| Crystal | Symmetry | System | expt. | Theory | Remark | Ionization energy [eV] |
|---|---|---|---|---|---|---|
| Ag2SiS3 | Cmc21 | (100) surface, 17.1 Å film | - | LAK | - | 5.92 |
| Ba2N2F | C2/c | (010) surface, 8.2 Å film | - | HSE | doubtful: this k-mesh is coarse for a metal | 1.57 |
| Sn5SSe4 | C2/m | (110) surface, 7.9 Å film | - | HSE | - | 4.73 |
| Mg2SrF6 | P-31m, No. 162 | (10-11) face, 13.6 Å film | - | GGA-PBEsol | - | 8.06 |
| BiAgOSe | P4/nmm, No. 129 | (101) face, 7.3 Å film | - | HSEsol+SOC | - | 5.33 |
| Hf2N2Se | P63/mmc, No. 194 | (11-20) face, 5.4 Å film | - | HISS | - | 7.08 |
| CrNa2F4 | P21/c, No. 14 | (010) face, 14.0 Å film | - | r²SCAN+rVV10 | - | 2.69 |
| ZrS2 | Fd-3m, No. 227 | (001) face, 12.9 Å film | ZrS2 (P-3m1): ionisation energy = 6.9 eV (single crystal, (001) face, photoemission threshold) | MS-B86bl | - | 5.84 |